DFT results

Compound, Space group, System, expt., Method, Remark, Result
trigonal Hf3VAl2C2, P3m1, -, -, PET-OMat-S (machine-learned potential), without LO-TO splitting, highest Γ-point phonon frequency 623 cm-1
monoclinic Y2OS2, P21/c, "P atom occupying a S lattice site (5-fold site), substitution level 1/16", -, optPBE-vdW, -, net spin magnetization integrated over the cell 0.998 μB; largest atomic spin magnetic moment 0.274 μB
Ruddlesden-Popper Sr2TiO4, -, "Se atom occupying an O lattice site (next to 1 Ti), 5% Se-doped", "undoped Sr2TiO4 (I4/mmm): band gap = 3.52 eV (powder, 295 K, diffuse reflectance)", HSE06, -, calculated maximum gap around the Fermi energy 2.881 eV; calculated occupied-unoccupied gap 2.881 eV
Ru2IrSi3, P4/mmm, "(110) surface, 10.4 Å film", -, HSEsol, -, N(E) within ~0.2 eV of EF 0.217 states/eV per atom
UPS, P4/nmm, "(100) surface, 5.6 Å film", "bulk UPS (P4/nmm): band gap = 0 eV (metallic, no gap)", HISS, -, calculated VBM–CBM gap 0.00 eV
monoclinic Ga7P2As5, Cm, "neutral vacancy on the As sublattice (site 5 of 5), cell size N_atoms = 28", -, rMS-RPBEl, -, calculated maximum gap around the Fermi energy 0.379 eV; calculated occupied-unoccupied gap 0.000 eV
MoCrC2, P63/mmc, -, -, TPSS, -, N(E) within ~0.4 eV of EF 0.573 states/eV per atom
tetragonal Mg2LaInSi, I4mm, -, -, HSE06, -, calculated VBM–CBM gap 0.00 eV
hexagonal Sr2NiCu, P63/mmc, -, -, HSEsol, -, calculated VBM–CBM gap 0.00 eV
tetragonal CdSb2, I4122, "Si atom occupying a Sb lattice site, substitution level 1/16", -, r2SCAN, -, lattice constant a 8.649 Å; c-axis length 5.038 Å; mean dopant-site bond length (CN = 4) 2.599 Å; change in cell volume per atom -2.237 %
CdCN2, R-3m, -, -, OFR2, doubtful: it includes the strain energy of another functional's geometry, formation enthalpy 0.00 eV per atom
trigonal MgZn3SSe3 (11-20) surface, P3m1, 7.9 Å slab, -, r2SCAN, -, EA 3.33 eV
orthorhombic Sc2PtPdGa4, Amm2, -, -, PBEsol, -, Debye temperature from elastic constants 335.4 K
rhombohedral ZnAlPS, R3m, "B atom occupying a Zn lattice site, substitution level 1/16", -, rev-vdW-DF2, doubtful: it includes the strain energy of another functional's geometry, energy of substitution 3.27 eV
rocksalt GaN, -, "Fe atom occupying a Ga lattice site, substitution level 1/27", undoped GaN (phase not stated): band gap = 3.5 eV (1.6 K), DD-RSH-CAM, doubtful, calculated maximum gap around the Fermi energy 2.302 eV; calculated occupied-unoccupied gap 2.302 eV; net spin magnetization integrated over the cell 1 μB; largest atomic spin magnetic moment 1.137 μB
orthorhombic In2Ga3Sb5, F222, "Cd atom occupying a Ga lattice site (site 2 of 2), substitution level 1/9", -, MACE-MPA-0+D3(BJ) (machine-learned potential), -, energy of substitution 0.40 eV